Simulation summary

[optB88-vdW] KYRuH6 (F-43m), neutral O at an interstitial site (O_{i}), 36-atom supercell: theoretical largest gap near EF = 2.090 eV, theoretical energy gap between occupied and unoccupied states = 2.090 eV
[DD-r2SCANH] SrZnC2O6 (R-3), Se substitutional on O (SeO), 1-in-24 replacement: theoretical largest gap near EF = 6.614 eV, theoretical energy gap between occupied and unoccupied states = 6.614 eV
[DFT (PBEsol)] Cd4ZnS5 (Cm), Ga substitutional on Cd (GaCd) (site 4 of 4), 1-in-12 replacement: theoretical largest gap near EF = 0.914 eV, theoretical energy gap between occupied and unoccupied states = 0.000 eV
[PBEsol+D3(BJ)] SrSnO3 (Imma): theoretical largest gap near EF = 1.925 eV, theoretical energy gap between occupied and unoccupied states = 1.925 eV; vs experiment: SrSnO3 (perovskite, Pnma): optical gap = 4.06 eV
[hybrid DFT (HSE06)] Mg2AgAlS4 (I-42m), Fe substitutional on Mg (FeMg), 1-in-16 replacement: theoretical largest gap near EF = 3.283 eV, theoretical energy gap between occupied and unoccupied states = 3.283 eV, total spin moment per cell = 4 μ_B, largest local magnetic moment (spin contribution) = 3.578 μ_B
[HISS] LiAgCl2 (I-42d), neutral Cl-site vacancy (VCl), 32-atom supercell: theoretical largest gap near EF = 2.091 eV, theoretical energy gap between occupied and unoccupied states = 1.228 eV, total spin moment per cell = 1 μ_B, largest local magnetic moment (spin contribution) = 0.139 μ_B
[RS-DDH] chalcopyrite CuAlS2: theoretical largest gap near EF = 3.164 eV, theoretical energy gap between occupied and unoccupied states = 3.164 eV; vs experiment: band gap = 3.5 eV (chalcopyrite, direct)
[HSEsol] ScOBr, 2D sheet: theoretical largest gap near EF = 4.699 eV, theoretical energy gap between occupied and unoccupied states = 4.699 eV
[hybrid DFT (HSE06)] RbKCl2 (Fm-3m), Ba substituting for Rb, 1 in 8: theoretical largest gap near EF = 6.122 eV, theoretical energy gap between occupied and unoccupied states = 0.000 eV
[hybrid DFT (HSE06)] orthorhombic LaTaO4, Hf substitutional on La (HfLa), 1-in-4 replacement: theoretical largest gap near EF = 4.715 eV, theoretical energy gap between occupied and unoccupied states = 0.000 eV
[HSEsol] SiGeO4 (Cmmm), neutral O-site vacancy (VO) (next to 2 Ge and 1 Si), 24-atom supercell: theoretical largest gap near EF = 3.418 eV, theoretical energy gap between occupied and unoccupied states = 3.418 eV
[hybrid DFT (HSE06)] LiGaI4 (I-4): theoretical largest gap near EF = 3.832 eV, theoretical energy gap between occupied and unoccupied states = 3.832 eV
[hybrid DFT (HSE06)] TlSnCl3 (P-1), Bi substituting for Sn, 1 in 6 (remark: doubtful): theoretical largest gap near EF = 1.431 eV
[LDA+U] WO3 (Pbcm), vanadium substitutional on W, 1-in-8 replacement (remark: doubtful: the moment doesn't fit the electron count, so bands are partly filled on this k-mesh): theoretical largest gap near EF = 1.064 eV, theoretical energy gap between occupied and unoccupied states = 0.000 eV; vs experiment: undoped WO3 (P21/c): band gap = 2.7 eV
[PBEsol+D3(BJ)] Mg2C3 (C2/m): theoretical largest gap near EF = 1.705 eV, theoretical energy gap between occupied and unoccupied states = 1.705 eV
[hybrid DFT (HSE06)] K2Sc2As2O (I4/mmm), Ba substitutional on K (BaK), 1-in-10 replacement: theoretical largest gap near EF = 0.660 eV, theoretical energy gap between occupied and unoccupied states = 0.000 eV
[GW (G0W0 from HSE06)] cubic Y2O3 (Ia-3): theoretical largest gap near EF = 6.049 eV, theoretical energy gap between occupied and unoccupied states = 6.049 eV; vs experiment: band gap = 5.6 eV (approximate)
[AM05] RbVN2 (Fd-3m): theoretical largest gap near EF = 0.591 eV, theoretical energy gap between occupied and unoccupied states = 0.591 eV
[HSE06+D3] CuC2N3 (Cmcm), Ru substitutional on Cu (RuCu), 1-in-6 replacement: theoretical largest gap near EF = 2.164 eV, theoretical energy gap between occupied and unoccupied states = 2.164 eV, total spin moment per cell = 3 μ_B, largest local magnetic moment (spin contribution) = 2.419 μ_B
[hybrid DFT (HSE06)] KInBr3 (P-3), Tl substitutional on In (TlIn) (site 2 of 2), 1-in-8 replacement: theoretical largest gap near EF = 2.951 eV, theoretical energy gap between occupied and unoccupied states = 2.951 eV
[HSE06+D3(BJ)] rhombohedral InSe, Sn substitutional on Se (SnSe) (site 2 of 2), 1-in-14 replacement: theoretical largest gap near EF = 0.525 eV, theoretical energy gap between occupied and unoccupied states = 0.525 eV, total spin moment per cell = 0.000 μ_B, largest local magnetic moment (spin contribution) = 0.000 μ_B; vs experiment: undoped InSe (rhombohedral, R3m): band gap = 1.32 eV (indirect)
[DFT (PBEsol)] K2SrZn2S4 (C2/m), Sb substitutional on S (SbS) (3-fold site), 1-in-24 replacement: theoretical largest gap near EF = 1.543 eV, theoretical energy gap between occupied and unoccupied states = 0.241 eV
[hybrid DFT (HSE06)] Ga3Al5P7As (R3m): theoretical largest gap near EF = 2.141 eV, theoretical energy gap between occupied and unoccupied states = 2.141 eV
[SOGGA] Pb2CdSeTe2 (P3m1), neutral O at an interstitial site (O_{i}), 24-atom supercell: theoretical largest gap near EF = 0.397 eV, theoretical energy gap between occupied and unoccupied states = 0.397 eV
[evGW0@r2SCAN] 4H-GeC: theoretical largest gap near EF = 2.875 eV, theoretical energy gap between occupied and unoccupied states = 2.875 eV
[r2SCAN+D3(BJ)] Nb2Se9 (C2/c), neutral Se-site vacancy (VSe) (site 5 of 5), 44-atom supercell: theoretical largest gap near EF = 0.813 eV, theoretical energy gap between occupied and unoccupied states = 0.813 eV
[hybrid DFT (HSE06)] K8Y4Sb4Se15I (Cm): theoretical largest gap near EF = 1.844 eV, theoretical energy gap between occupied and unoccupied states = 0.000 eV
[hybrid DFT (HSE06)] InGa4N5 (Cm), Al substitutional on Ga (AlGa) (site 3 of 4), 1-in-12 replacement: theoretical largest gap near EF = 2.358 eV, theoretical energy gap between occupied and unoccupied states = 2.358 eV; vs experiment: InGa4N5 (alloy, P63mc): band gap = 2.58 eV (film, 51 nm, band-edge photoluminescence peak)
[DFT (PBEsol)] NaAgTl2F6 (R3), Cl substitutional on F (ClF) (2-fold site), 1-in-18 replacement: theoretical largest gap near EF = 1.474 eV, theoretical energy gap between occupied and unoccupied states = 1.474 eV
[GW (G0W0 from r2SCAN)] FeSi-type RuSi (P2_13): theoretical largest gap near EF = 0.434 eV, theoretical energy gap between occupied and unoccupied states = 0.434 eV; vs experiment: band gap = 0.31 eV (activated resistivity)
[HSE06+D3] beta-SO3 (P2_1/c): theoretical largest gap near EF = 7.829 eV, theoretical energy gap between occupied and unoccupied states = 7.829 eV
[B1WC] Mg2Ge3O8 (P6_3mc), Zn substitutional on Mg (ZnMg) (4-fold site), 1-in-4 replacement: theoretical largest gap near EF = 4.346 eV, theoretical energy gap between occupied and unoccupied states = 4.346 eV